Simulation summary

When Ti2InC MAX phase is calculated with vdW-DF2, the elastic constant C33 is 208 GPa, the elastic constant C44 is 69.1 GPa and the elastic constant C66 is 92.7 GPa. When CeTe3 (Cmcm) is calculated with PBE+D3 (remark: in its own antiferromagnetic order), the net moment is 0.0 μB per atom. In experiments on BaGd2ZnO5 (Pnma), the static permittivity is 17.2 (ceramic, at 9.8 GHz). We ran r2SCAN+rVV10, with HSE06's ε∞ on BaGd2ZnO5 (Pnma) and found that its static permittivity is 20. We ran HSEsol on VAu2 (Cmcm) and found that its energy of formation is -0.3 eV per atom. Measurements on Y3Fe5O12 (Ia-3d) find a bulk modulus of 161.5 GPa (garnet, single crystal, 296 K, from single-crystal stiffnesses). We ran PBE on Y3Fe5O12 (Ia-3d) and found that its bulk modulus is 146 GPa. When La3Ni (Pnma) is calculated with r2SCAN+rVV10, the lattice constant a is 7.011 Å, the lattice constant b is 10.107 Å and the lattice constant c is 6.645 Å. Experiment gives ZnAl2O4 (Fd-3m) a bulk modulus of 208.5 GPa (gahnite, adiabatic, Brillouin scattering). When ZnAl2O4 spinel is calculated with optB88-vdW, the bulk modulus is 197 GPa. Measurements on LaPd2As2 (I4/mmm) find a Debye temperature of 261 K (calorimetric, low-temperature specific heat). When LaPd2As2 (I4/mmm) is calculated with r²SCAN, the longitudinal speed of sound is 4.45 km/s, the transverse speed of sound is 2.20 km/s and the Debye temperature is 271 K. When ZnSO4·7H2O (P212121) is calculated with revPBE+D3, the isotropic shear modulus is 11.6 GPa, the isotropic Young's modulus is 30.5 GPa, the isotropic Poisson's ratio is 0.310, the elastic constant C11 is 39.1 GPa, the elastic constant C12 is 21.4 GPa and the elastic constant C13 is 20.9 GPa. In the lab, Ni2Mo3O8 (P63mc) shows an ordered moment of 1.47 μB (hexagonal, polar honeycomb M2Mo3O8 type, single crystal, for Ni, 2 K, single-crystal neutron diffraction). We ran vdW-DF-cx on Ni2Mo3O8 (P63mc) and found that its spin moment of Ni is 1.44 μB. As measured, CsB3O5 (P212121) has a volume of 13.49 Å³/atom (diffraction). When CsB3O5 (P212121) is calculated with vdW-DF2, the volume is 14 Å³ per atom. Experimentally, Li(H2SeO3)(HSeO3) (Pc) has an optical gap of 4.9 eV (single crystal, 298 K, approximate value, optical absorption edge). When Li(H2SeO3)(HSeO3) (Pc) is calculated with HSE06+D3, the calculated least direct gap is 6.08 eV. When OsB2 (Pmmn) is measured, the Young's modulus is 410 GPa (polycrystal, nanoindentation). When orthorhombic OsB2 (Pmmn) is calculated with r²SCAN, the isotropic Young's modulus is 455 GPa, the elastic constant C11 is 568 GPa, the elastic constant C12 is 178 GPa, the elastic constant C33 is 789 GPa and the elastic constant C44 is 189 GPa. When galaxite (MnAl2O4) is calculated with HSE06, the volume is 10 Å³ per atom. When Ca5(PO4)3F (P63/m) is measured, the C33 is 177 GPa (fluorapatite, 298 K), the C44 is 41.5 GPa (fluorapatite, single crystal, 298 K, natural crystal, ultrasonic pulse superposition) and the C66 is 49.5 GPa (fluorapatite, single crystal, 298 K, natural crystal, ultrasonic pulse superposition). When Ca5(PO4)3F (P63/m) is calculated with revTPSS, the elastic constant C33 is 178 GPa, the elastic constant C44 is 37.1 GPa and the elastic constant C66 is 49.0 GPa. We ran OFR2 on Rh2TiSn (I4/mmm) and found that its volume is 15 Å³ per atom.